Experiment gives unstrained Mn2CoGa (F-43m) a band gap of 0 eV (metallic, no gap). With PBEsol+DMFT, we obtain for Mn2CoGa in F-43m ((001) in-plane biaxial strain of +2.4%) a theoretical energy band gap of 0.00 eV. With N12, we obtain for Sr3AsCl3 in Pm-3m a harmonic average of the effective mass of holes over crystal directions of 0.392 m_0, a G_Hill of 22.06 GPa, a polycrystalline Young's modulus (Hill) of 54.22 GPa, a C11 of 79.45 GPa and a C12 of 10.24 GPa. With PET-OMat-S (machine-learned potential), we obtain for FeCo3Pt2 in P2/m a mean atomic volume of 12.8 Å³/atom. With PBEsol, we obtain for Hf3ZrCN3 in Pm-3m ((110) in-plane biaxial strain of +0.8%) a frequency of the lowest Γ-point optical mode (negative values denote imaginary frequencies) of 148.4 1/cm. With PBEsol, we obtain for Y2Se2Te in P-3m1 a θ_D from the mean sound velocity of 199.2 K. With PBEsol, we obtain for CaCuZnAl in R3m a (ρλ)_avg over directions of 12.72 10⁻¹⁶ Ω m², a ρλ figure of merit for basal-plane transport of 10.59 10⁻¹⁶ Ω m², a ρλ along the c-axis of 21.35 10⁻¹⁶ Ω m², a ν_VRH of 0.246, an isotropic aggregate V_P of 4.995 km/s and a polycrystalline transverse sound velocity of 2.900 km/s. With HSE06, we obtain for CaNi3B in P4mm an electronic density of states near the Fermi level (within about 0.2 eV) of 0.433 states/eV per atom. With PET-MAD-S 1.6 (machine-learned potential), we obtain for CsAg3Se2 in P-3m1 (remark: doubtful: it relaxed to a cell whose proportions differ from the given one's by over 8%) a C44 of 12.56 GPa, a ν_VRH of 0.266, an isotropic aggregate V_P of 2.009 km/s, a polycrystalline transverse sound velocity of 1.134 km/s and a θ_D from the mean sound velocity of 117.3 K. With r²SCAN+D3(BJ)-ATM, we obtain for LaZrTaO6 in P-31c (remark: doubtful) a harmonic average of the effective mass of holes over crystal directions of 1.928 m_0. With r²SCAN, we obtain for AlBiTe2 in C2/c a mean atomic volume of 31.4 Å³/atom. With PBEsol, we obtain for Ga2Al2N3P in Cmm2 a frequency of the lowest Γ-point optical mode (negative values denote imaginary frequencies) of 147.3 1/cm, a directionally averaged lattice thermal conductivity κ_L at 300 K of 43.17 W/mK and an average κ_L at 300 K (isotopically pure) of 44.29 W/mK. With r²SCAN+D3(BJ)-ATM+SOC, we obtain for TaPt in Pmma an E_f of -0.65 eV/atom.